When CaAl2O4 (orthorhombic) is measured, the formation enthalpy is -2326 kJ/mol. When monoclinic monocalcium aluminate (P21/m) is calculated with PBE0, the E_form is -3.2 eV atom⁻¹.
We ran DFT-r2SCAN on tetragonal Pt8Cu (301) (I4/mmm) and found that its surface formation energy is 1.7 J m⁻².
When YGa2 (P6/mmm) is measured, the formation enthalpy is -204 kJ/mol (give or take 0.024, by direct synthesis calorimetry). We ran DFT-r2SCAN on tetragonal YGa2 (I41/amd) and found that its E_form is -0.8 eV atom⁻¹.
We ran DFT-HSE06 on Rb3Ac2AuS4 (P21/c) and found that its calculated lowest direct bandgap is 1.80 eV and its calculated SOC-corrected band gap is 1.79 eV.
We ran r²SCAN+rVV10 on tetragonal Zr3Ru4Bi (001) (P4/mmm) and found that its surface formation energy is 0.8 J m⁻².
We ran DFT-r2SCAN on rhombohedral Y2RuIr3 (R-3m) and found that its max. atomic moment is 0.66 μ_B, its saturation magnetisation μ_0M_s is 0.09 T, its abs(P(EF)) is 19 % and its energy of the lowest non-ferromagnetic order relative to the ferromagnetic state is 24 meV per magnetic atom.
We ran r²SCAN+U+rVV10 on monoclinic CuPd(HCO3)(NO3)3 (P21) and found that its shear modulus of elasticity is 9 GPa and its elastic modulus (E) is 22 GPa.
We ran DFT-r2SCAN on monoclinic magnesium pyroarsenate (P21/c) and found that its shear modulus of elasticity is 62 GPa and its elastic modulus (E) is 153 GPa.
When orthorhombic NaSr4Ir12B12 (F222) is calculated with DFT-r2SCAN, the average volume per atom is 15 A^3/atom.
When tetragonal Cr3Mn10Si5 (001) (I4mm) (slab: large) is calculated with RPBE, the RPBE adsorption energy of C is 1.76 eV, the RPBE adsorption energy of O is -0.21 eV and the DFT-RPBE ΔΔE_ads(C − O) is 1.97 eV.
When Heusler Co2FeSi (211) is calculated with DFT-r2SCAN, the electron work function is 4.3 eV.
We ran DFT-r2SCAN on trigonal Sr7ZnIr16O48 (P31m) and found that its density ρ is 7.47 g/cc, its E_compound − E_competing phases is 41 meV per atom and its cohesive energy per atom is 5.00 eV atom⁻¹.
In experiments on SiO2 (P42/mnm), the density is 4.29 g/cm³ (stishovite, from X-ray cell) and the cohesive energy is 1809.7 kJ/mol (stishovite, 298 K, enthalpy of atomisation from thermochemical data). When stishovite (silicon dioxide) is calculated with DFT-r2SCAN, the density ρ is 4.27 g/cc, the E_compound − E_competing phases is 147 meV per atom and the cohesive energy per atom is 6.30 eV atom⁻¹.
We ran rev-vdW-DF2 on BiSc4Se3 (P4/nmm) and found that its average volume per atom is 22 A^3/atom.
When Cs4AsO3 (P-3m1) is calculated with r²SCAN+rVV10, the density ρ is 3.66 g/cc, the cohesive energy per atom is 3.32 eV atom⁻¹ and the DOS at EF is 0.35 per eV per atom.
When the (210) surface of Ag2BiF5 (Pnma) is calculated with DFT-r2SCAN, the surface formation energy is 0.3 J m⁻².
We ran DFT-r2SCAN on monoclinic Cu13Se2S5 (P21) and found that its net magnetic moment μ is 0.0 Bohr magnetons per atom.
When PbO (Pbcm) is measured, the density is 9.63 g/cm³ (yellow, orthorhombic (massicot), 303 K) and the cohesive energy is 3.4134 eV per atom (yellow, 0 K). When beta-lead monoxide is calculated with DFT-r2SCAN, the density ρ is 9.04 g/cc, the E_compound − E_competing phases is 11 meV per atom and the cohesive energy per atom is 4.07 eV atom⁻¹.
When rhombohedral Cs2Ni9In7Sb4 (R-3m) is calculated with r²SCAN+rVV10, the Wulff-averaged surface energy is 0.28 J m⁻², the Wulff area ratio A_{hkl}/A_total for the dominant form is 79 %, the flatness of the minimum-surface-energy crystal shape is 7.21, the elongation of the equilibrium crystal habit is 1, the sphericity (Wulff construction) is 0.52 and the energy of formation for a particle 5 nanometres in size is -0.186 eV atom⁻¹.
When a hydrogen interstitial defect in orthorhombic La3SbO7 (Cmcm) is calculated with derived from HSE06, and from the study of a defect (r²SCAN, against HSE06's band edges), the H⁺ formation energy at the hydrogen donor level is 1.78 eV.
We ran DFT-HSE06 on orthorhombic Pb2ZrO6 (Pbcn) and found that its calculated lowest direct bandgap is 2.16 eV.
We ran DFT-r2SCAN on orthorhombic Na2Ru2O7 (Ima2) and found that its incompressibility is 130 GPa.
We ran DFT-r2SCAN on triclinic ScHf7N10 (P1) and found that its net magnetic moment μ is 0.0 Bohr magnetons per atom.
We ran r²SCAN+rVV10 on (AsH3)(H2S)7(As4S4)4 (P1) and found that its average volume per atom is 21 A^3/atom.
We ran DFT-r2SCAN on Ba7(BO3)3(PO4)Te (P63mc) and found that its calculated lowest direct bandgap is 1.84 eV and its calculated SOC-corrected band gap is 1.81 eV.
When ZnInSbO5 (Cmc21) is calculated with DFT-r2SCAN, the E_form is -1.6 eV atom⁻¹.
We ran r²SCAN+rVV10 on a neutral cadmium vacancy defect in tetragonal CdAl4As4Te (I-4) (Cd-rich) and found that its formation enthalpy is 3.4 eV.
When orthorhombic Sc12Co2Ru2IrSn (Immm) is calculated with DFT-r2SCAN (remark: the magnetic order is undecided), the net magnetic moment μ is 0.0 Bohr magnetons per atom.
We ran DFT-r2SCAN on Sr5Ti4TaN10 (P4/n) and found that its net magnetic moment μ is 0.0 Bohr magnetons per atom.
When monoclinic Ca2Th3Hf5N10 (C2/m) (spin-restricted) is calculated with DFT-r2SCAN, the density ρ is 11.00 g/cc, the cohesive energy per atom is 6.88 eV atom⁻¹ and the DOS at EF is 0.255 per eV per atom.
When a hydrogen interstitial defect in trigonal Cu3In2 (P-3m1) is calculated with DFT-r2SCAN, the binding energy Eb of one inserted H atom is -0.51 eV, the V(host + one H atom) − V(host) is 4.7 Å3 and the change in total magnetic moment of the cell on adding one H atom is 0.00 μ_B.
We ran DFT-r2SCAN on rhombohedral Li3Ga4AsTe6 (R3) and found that its E_form is -0.7 eV atom⁻¹.